With EAM (force field), we obtain for Ag1 Au1 Cu2 (P4/mmm) a cell volume per atom of 15 Å3/atom.

Calculations on K2BrI (P4/mmm) with BLYP yield a cell volume per atom of 44 Å3/atom.

With DFT-LDA, we obtain for ScGaN2 (P4/mmm) a cell volume per atom of 10 Å3/atom.

With MACE-MPA-0 (machine-learned potential), we obtain for Cu2O (Pn-3m) (-1.2% biaxial strain in the (110) plane) a cell volume per atom of 13 Å3/atom. As measured, unstrained Cu2O (Pn-3m) has a volume of 12.96 Å³/atom (diffraction).

Calculations on O4 Ti1 V1 (I4̄m2) (+1.2% biaxial strain in the (001) plane) with PET-OMat-S (machine-learned potential) yield a cell volume per atom of 12 Å3/atom.

With PBE+U, we obtain for Ag2 Cr2 Mn1 O7 (P4̄2₁m) a cell volume per atom of 16 Å3/atom.

Calculations on C2 Nb1 Ta1 (R3̄m) (+0.75% biaxial strain in the (0001) plane) with DFT-LDA yield a cell volume per atom of 11 Å3/atom.

With rev-vdW-DF2, we obtain for I1 In1 (Cmcm) a cell volume per atom of 37 Å3/atom. Experimentally, I1 In1 (Cmcm) has a volume of 37.35 Å³/atom (diffraction).

Calculations on Co8 Fe3 Pd1 (P2/m) (+2% biaxial strain in the (010) plane) with GGA-PBEsol yield a cell volume per atom of 11 Å3/atom.

Calculations on Ge3 Pd1 Pt5 (Amm2) (at 8 GPa) with GGA-PBEsol yield a cell volume per atom of 15 Å3/atom.

With GGA-PBE, we obtain for ScGaAl2N4 (Pm) (+0.8% biaxial strain in the (001) plane) a cell volume per atom of 12 Å3/atom.

With GGA-PBEsol, we obtain for Ag1 Cr2 Te4 (Fd3̄m) (-0.5% biaxial strain in the (001) plane) a cell volume per atom of 26 Å3/atom. Measurements on unstrained Ag1 Cr2 Te4 (Fd-3m) find a volume of 26.25 Å³/atom (diffraction).

With GGA-PBE, we obtain for ε-In₂S₃ (+2% biaxial strain in the (10-10) plane) a cell volume per atom of 23 Å3/atom. Experimentally, unstrained In2S3 (R-3c) has a volume of 21.83 Å³/atom (diffraction).

Calculations on thortveitite-type Mn₂P₂O₇ (-0.5% biaxial strain in the (100) plane) with DFT-LDA yield a cell volume per atom of 11 Å3/atom. Experimentally, unstrained Mn2P2O7 (C2/m) has a volume of 11.45 Å³/atom (diffraction).

Calculations on Co1 O4 V1 (Cmmm) with GGA-PBE yield a cell volume per atom of 9 Å3/atom.

Calculations on Se3 W1 (P4/nmm) with r²SCAN yield a cell volume per atom of 35 Å3/atom.

Calculations on wurtzite CdTe with AM05 yield a cell volume per atom of 35 Å3/atom. Measurements on CdTe (F-43m) find a volume of 34.01 Å³/atom (diffraction).

Calculations on InFe2GaO6 (P-3m1) (-0.75% biaxial strain in the (10-10) plane) with GGA-PBE yield a cell volume per atom of 11 Å3/atom.

With PET-OMat-S (machine-learned potential), we obtain for Ge1 Sb2 Te4 (I4̄m2) (at 2 GPa) a cell volume per atom of 31 Å3/atom.

With PET-OMat-S (machine-learned potential), we obtain for LiH2OCl (Cmcm) (+1.5% biaxial strain in the (100) plane) a cell volume per atom of 11 Å3/atom. When unstrained LiH2OCl (Cmcm) is measured, the volume is 11.26 Å³/atom (173 K, diffraction).

With r2SCAN+D4, we obtain for Bi2 S1 Se1 Te1 (R3m) a cell volume per atom of 30 Å3/atom.

Calculations on Se5 Ta2 Te3 W2 (P3m1) (-2.25% biaxial strain in the (0001) plane) with PBE+D3(BJ) yield a cell volume per atom of 21 Å3/atom.

With r²SCAN, we obtain for Cd4 Se3 Te1 (P3m1) (+1.5% uniaxial strain along [0001]) a cell volume per atom of 31 Å3/atom.

With DFT-LDA, we obtain for L12 Ni₃Pt (Pm3̄m) a cell volume per atom of 11 Å3/atom.